B5N3PAs in Imm2, +4.5% biaxial strain in the (100) plane | GGA-PBEsol (remark: without LO-TO splitting) | highest zone-center phonon frequency: 958 cm-1
NiIrW6 in Pm-3 | MACE-MPA-0 (machine-learned potential) (remark: without LO-TO splitting) | highest zone-center phonon frequency: 164 cm-1
CuS in P63mc, +1.2% biaxial strain in the (0001) plane | GGA-PBEsol (remark: without LO-TO splitting) | highest zone-center phonon frequency: 330 cm-1; vs observed: CuS (hexagonal covellite, P63/mmc): highest zone-centre phonon = 474.6 cm⁻¹ (powder, nanostructure, Raman spectroscopy)
MgIr2Ga in P4/mmm | PET-OMAD-S (machine-learned potential) (remark: without LO-TO splitting) | highest zone-center phonon frequency: 354 cm-1
rock-salt gallium mononitride, +4.5% biaxial strain in the (110) plane | PET-OMat-S (machine-learned potential) (remark: without LO-TO splitting) | highest zone-center phonon frequency: 166 cm-1; vs observed: unstrained GaN (F-43m): highest zone-centre phonon = 552 cm⁻¹
MoBa2O4 in I4/mmm | SevenNet-l3i5 (machine-learned potential) (remark: without LO-TO splitting) | highest zone-center phonon frequency: 527 cm-1
AuTlI2 in C2/m | B1WC (remark: without LO-TO splitting) | highest zone-center phonon frequency: 205 cm-1
ordered AlSb0.6As0.4 in Cm, +2.25% biaxial strain in the (001) plane | HSE (remark: without LO-TO splitting) | highest zone-center phonon frequency: 341 cm-1
CuAlSnSe4 in I-4, +2% biaxial strain in the (001) plane | GGA-PBEsol (remark: without LO-TO splitting) | highest zone-center phonon frequency: 336 cm-1
Ca2SiF8 in C2/m | SevenNet-0 (machine-learned potential) (remark: without LO-TO splitting) | highest zone-center phonon frequency: 777 cm-1
LaFBr2 in P63/mmc, +1.5% uniaxial strain along [11-20] | PBEsol+D3(BJ) (remark: doubtful: it relaxed to a cell whose proportions differ from the given one's by over 8%; without LO-TO splitting) | highest zone-center phonon frequency: 342 cm-1
BiLaNa2S4 in P2/m, +1.5% uniaxial strain along [100], other dimensions held | r²SCAN (remark: without LO-TO splitting) | highest zone-center phonon frequency: 262 cm-1
YLi2O6I in R-3, at 12 GPa | GGA-PBEsol (remark: without LO-TO splitting) | highest zone-center phonon frequency: 794 cm-1
Co4CuFeSc2C2 in I4/mmm, at 2 GPa | SevenNet-l3i5 (machine-learned potential) (remark: without LO-TO splitting) | highest zone-center phonon frequency: 624 cm-1
AgRbS in P63/mmc | GGA-PBEsol (remark: without LO-TO splitting) | highest zone-center phonon frequency: 208 cm-1
Ca4NBiTe in Cmcm | r²SCAN (remark: without LO-TO splitting) | highest zone-center phonon frequency: 447 cm-1